{"compound": "CoNiAgCu", "space_group": "Pmm2", "method": "DFT-HSE06", "average DOS within approximately ±0.2 eV of the Fermi level [states/eV per atom]": 0.278, "spin polarization P close to the Fermi level [%]": -24.59, "max. atomic spin moment m_s [Bohr magnetons]": 2.280}
{"compound": "hexagonal CaGeHg", "space_group": "P6₃/mmc", "method": "DFT-r2SCAN", "average DOS within approximately ±0.2 eV of the Fermi level [states/eV per atom]": 0.120}
{"compound": "hexagonal Ag₅Ba", "space_group": "P6/mmm", "method": "LDA (VWN)", "average DOS within approximately ±0.2 eV of the Fermi level [states/eV per atom]": 0.511}
{"compound": "monoclinic IrNb", "space_group": "P2/m", "method": "DFT (LDA)", "average DOS within approximately ±0.2 eV of the Fermi level [states/eV per atom]": 0.990}
{"compound": "Ba2LuWO6", "space_group": "C2/m", "system": "on the lattice of Ca2LuWO6", "method": "DFT-PBEsol", "average DOS within approximately ±0.2 eV of the Fermi level [states/eV per atom]": 0.228}
{"compound": "monoclinic Bi₄Sb₃Se", "space_group": "Pm", "method": "OFR2", "average DOS within approximately ±0.2 eV of the Fermi level [states/eV per atom]": 0.526}
{"compound": "tetragonal FeIn₃Ir₄", "space_group": "P4/mmm", "system": "on the lattice of FeIr4Al3", "method": "DFT-PBEsol", "average DOS within approximately ±0.2 eV of the Fermi level [states/eV per atom]": 0.780, "spin polarization P close to the Fermi level [%]": -70.58, "G_H [GPa]": 81.30, "Young's modulus (Voigt–Reuss–Hill average) [GPa]": 230.0, "C11 [GPa]": 650.0, "C12 [GPa]": 257.4}
{"compound": "tetragonal RhZr₂", "space_group": "I4/mmm", "method": "BEEF-vdW", "average DOS within approximately ±0.2 eV of the Fermi level [states/eV per atom]": 0.807, "mean magnitude of the group velocity on the Fermi surface [10⁵ m/s]": 3.379}
{"compound": "CaCu3Si2", "space_group": "P6/mmm", "method": "DFT-HSE06", "average DOS within approximately ±0.2 eV of the Fermi level [states/eV per atom]": 0.302}
{"compound": "FePt3", "space_group": "I4/mmm", "system": "-1.5% biaxial strain in the (001) plane", "method": "r²SCAN+SOC", "average DOS within approximately ±0.2 eV of the Fermi level [states/eV per atom]": 0.793, "max. atomic spin moment m_s [Bohr magnetons]": 3.373, "magnitude of the largest atomic orbital magnetic moment [Bohr magnetons]": 0.083, "experimental value": "unstrained FePt3 (Cu3Au type, Pm-3m): ordered moment = 3.3 μB (for Fe, 0 K, saturation moment)"}
{"compound": "cubic CrRu₃", "space_group": "Pm-3m", "system": "+1.6% uniaxial strain along [001]", "method": "vdW-DF-cx", "average DOS within approximately ±0.2 eV of the Fermi level [states/eV per atom]": 1.075, "mean magnitude of the group velocity on the Fermi surface [10⁵ m/s]": 4.358, "strain energy per atom [meV atom⁻¹]": 3.159, "uniaxial normal stress (compression negative) [GPa]": 4.441}
{"compound": "Heusler NbCo2Al", "space_group": "Fm-3m", "system": "-1.5% uniaxial strain along [001]", "method": "DFT-PBEsol", "average DOS within approximately ±0.2 eV of the Fermi level [states/eV per atom]": 0.414, "mean magnitude of the group velocity on the Fermi surface [10⁵ m/s]": 2.808, "spin polarization P close to the Fermi level [%]": 33.31, "max. atomic spin moment m_s [Bohr magnetons]": 1.023, "strain energy per atom [meV atom⁻¹]": 1.918, "uniaxial normal stress (compression negative) [GPa]": -3.100, "experimental value": "unstrained NbCo2Al (Fm-3m): ordered moment = 0.67 μB (for Co)"}